DFT results

## In3Al2P5 (space group I-4m2)
r2SCAN results
mean electron effective mass: 0.22 m_e

## Ba10CaLa (space group I4/mmm), under biaxial strain of +2% in the (100) plane, other dimensions fixed
r2SCAN results
lowest optical phonon at the zone centre (negative if imaginary): 26.25 cm⁻¹

## Mg2Al2S3Te2 (space group P-3m1), (0001) biaxial strain, ε = -2.4%
HSE06+D3 results
lattice constant a: 3.834 Å
lattice constant c: 16.27 Å
density: 3.639 g/cm³
mean distance to the nearest neighbour: 2.401 Å
shortest distance from Al to its first shell of neighbours: 2.159 Å
longest distance from Al to its first shell of neighbours: 2.159 Å

## MgAuCuGa (space group F-43m)
BLYP results
remark: without LO-TO splitting
highest zone-center phonon frequency: 210 cm-1

## Hg3Zn2S5 (space group R3m)
r2SCAN results
remark: doubtful
mean lattice thermal conductivity at 300 K: 0.706 W/(m K)
lattice thermal conductivity along the c axis at 300 K: 0.363 W/(m K)
mean lattice thermal conductivity at 300 K with a single isotope of each element: 0.715 W/(m K)

## wolframite-type NiMoO4 (space group P2/c), +1% biaxial strain in the (010) plane
HSE06 results
remark: not the ground state
calculated band gap: 3.1 eV
expt.: unstrained NiMoO4 (P2/c): band gap = 1.7 eV (polycrystal, 295 K, optical reflectance edge)

## In3GaAs4 (space group P-4m2)
r2SCAN results
calculated band gap: 0.2 eV
expt.: In3GaAs4 (alloy, F-43m): band gap = 0.57 eV (13 K, photoluminescence)

## Sr2OI2 (space group Ibam), (100) biaxial strain, ε = +2%
HSEsol+SOC results
calculated band gap: 4.0 eV